## Ba2Br2Te in Pnma, #62
DFT (r2SCAN) results
formation energy: -2.30 eV per atom

## OsScW in Cmcm, #63
r2SCAN+rVV10 results
formation energy: -0.26 eV per atom

## La3CuSiSe7 in P63
DFT (r2SCAN) results
formation energy: -1.70 eV per atom

## AgAuF4 in I4/mcm
PBE0 results
formation energy: -1.19 eV per atom

## LiBiO2 in Ibam
r2SCAN+rVV10 results
formation energy: -1.64 eV per atom

## NdFeO3 in Pnma
DFT (r2SCAN) results
formation energy: -2.75 eV per atom
experimental value: formation enthalpy = -1358 kJ/mol (298.15 K, solid-state electrochemical cells and DSC)

## distorted infinite-layer CaFeO2
hybrid DFT (HSE06) results
formation energy: -2.27 eV per atom

## As4Tc in P-1, #2
DFT (r2SCAN) results
formation energy: -0.19 eV per atom

## Bi4O12Si3 in I-43d, #220
DFT (r2SCAN) results
formation energy: -2.18 eV per atom

## AcNiAl in P213
DFT (r2SCAN) results
formation energy: -0.47 eV per atom

## AsCo16Si15 in Fm-3m, #225
DFT (r2SCAN) results
formation energy: -0.27 eV per atom

## Lu7Nb8VC16 in P-1
DFT (r2SCAN) results
formation energy: -0.64 eV per atom

## ordered Ag2Mg0.875Hg0.125GeO4 in I-4, #82
DFT (r2SCAN) results
formation energy: -1.39 eV per atom

## Zr4BN2 in Cmcm
DFT (r2SCAN) results
formation energy: -1.34 eV per atom

## tetragonal S2Si
hybrid DFT (HSE06) results
formation energy: -0.71 eV per atom
experimental value: S2Si (Ibam): formation enthalpy = -250.6 kJ/mol (298 K)

## CO2Sc3 in C2/m, #12
DFT (r2SCAN) results
formation energy: -2.56 eV per atom

## CsK2O8P2Sc in P-3m1, #164
r2SCAN+rVV10 results
formation energy: -2.85 eV per atom

## CaCoLa2O6 in P2_1/c, #14
DFT (r2SCAN) results
formation energy: -2.82 eV per atom

## Mn3Pd5Sn2 in R-3m, #166
DFT (r2SCAN) results
formation energy: -0.52 eV per atom

## Pt3Sc2Sr in P4/mmm, #123
DFT (r2SCAN) results
formation energy: -1.15 eV per atom

## GaRbTe2 in I4/mcm, #140
hybrid DFT (HSE06) results
formation energy: -0.82 eV per atom

## α-O4SZn
DFT (r2SCAN) results
formation energy: -1.56 eV per atom
experimental value: formation enthalpy = -978.2 kJ/mol (orthorhombic, 298 K)

## Mg8Tl in C2/m
DFT (r2SCAN) results
formation energy: -0.02 eV per atom

## As6Ir7Mg4 in Im-3m, #229
DFT (r2SCAN) results
formation energy: -0.50 eV per atom

## RhTa in Pmma, #51
DFT (r2SCAN) results
formation energy: -0.47 eV per atom

## NiFeSiO4 in Pnma
r2SCAN+U results
formation energy: -2.14 eV per atom

## HfTiCu in P4/nmm
DFT (r2SCAN) results
formation energy: -0.12 eV per atom

## C8MoSc15 in P3m1, #156
DFT (r2SCAN) results
formation energy: -0.52 eV per atom

## SiTaTi in Fddd, #70
DFT (r2SCAN) results
formation energy: -0.68 eV per atom

## Ba2N3Ta in C2/c, #15
r2SCAN+rVV10 results
formation energy: -1.37 eV per atom

## CuFe2Li3O6 in C2/m, #12
DFT (r2SCAN) results
formation energy: -1.67 eV per atom

## Ti4TlAlC2 in P-6m2
DFT (r2SCAN) results
formation energy: -0.73 eV per atom